Simulation summary

Q: What does DFT-r2SCAN give for Ta<sub>Cu</sub> in delafossite CuAlO<sub>2</sub> in No. 166 (doped with 25% tantalum) (remark: doubtful)?
A: The largest spin moment on one atom is 0.560 μB.

In experiments on LiFeW2O8 (C2/c), the ordered moment is 4.2 μB (monoclinic wolframite-type double tungstate, for Fe, 5 K, neutron powder diffraction).
Q: What does DFT-r2SCAN give for monoclinic LiFeW2O8 in C2/c, No. 15 (remark: not the ground state)?
A: The largest spin moment on one atom is 4.032 μB.

Q: What does EV93 give for a (100)-oriented tetragonal NdZnAsO surface in No. 129 (4.0 Å thick layer)?
A: The largest spin moment on one atom is 2.909 μB.

Task: estimate the HISS result for a (100)-oriented tetragonal Ba<sub>2</sub>CrO<sub>3</sub>F surface in No. 129 (3.9 Å thick layer).
Answer: largest spin moment on one atom 2.471 μB

Q: What does DFT-r2SCAN give for monoclinic EuMoO<sub>4</sub>Cl in No. 12?
A: The largest spin moment on one atom is 6.077 μB.

Task: estimate the DD-PBE0 result for I<sub>Te</sub> in tetragonal FrRb<sub>3</sub>Te<sub>2</sub> in No. 115 (sublattice concentration 1/8).
Answer: largest spin moment on one atom 0.006 μB

Task: estimate the MS1 result for a (10-10)-oriented trigonal Rb<sub>2</sub>LiCrBr<sub>6</sub> surface in No. 164 (6.3 Å thick layer).
Answer: largest spin moment on one atom 2.959 μB

Q: What does DFT-r2SCAN give for vanadium replacing tellurium in gamma-TeO<sub>2</sub> in No. 19 (sublattice concentration 1/8) (remark: doubtful)?
A: The largest spin moment on one atom is 0.750 μB.

Task: estimate the DFT (LDA) result for O<sub>i</sub> (q = 0) in trigonal NaFeAlH<sub>6</sub> in No. 149 (72-site supercell) (remark: doubtful: the cell's symmetry or starting geometry may have kept it from a lower structure).
Answer: largest spin moment on one atom 0.372 μB

Task: estimate the SCAN+rVV10 result for Ba3TiFe2O9 in P-3m1.
Answer: largest spin moment on one atom 3.446 μB

Task: estimate the HLE16 result for orthorhombic MgCoF<sub>4</sub> in No. 65 (+1% (001) epitaxial strain, {001} in tetragonal indexing).
Answer: largest spin moment on one atom 2.721 μB

When CaFeOSe (Cmc21) is measured, the ordered moment is 3.52 μB (for Fe, 5 K, powder neutron diffraction).
Task: estimate the DFT-r2SCAN result for CaFeOSe in P21.
Answer: largest spin moment on one atom 3.164 μB

Q: What does vdW-DF2 give for As<sub>Fe</sub> (q = 0) in cubic PrFe<sub>4</sub>As<sub>12</sub> in No. 204 (34-site supercell)?
A: The largest spin moment on one atom is 2.141 μB.

Task: estimate the DFT-r2SCAN result for a (10-10)-oriented trigonal TaCrN surface in No. 157 (4.4 Å thick layer) (remark: doubtful).
Answer: largest spin moment on one atom 2.535 μB

Task: estimate the rVV10 result for a Re-on-Se substitution (site 2 of 2) in gamma-GaSe in R3m, No. 160 (1 in 14) (remark: doubtful: differences from other cells or methods may come from unequal k-meshes, smearings or other settings).
Answer: largest spin moment on one atom 1.970 μB

Q: What does HISS give for SrMn2F6 in P-31m?
A: The largest spin moment on one atom is 4.489 μB.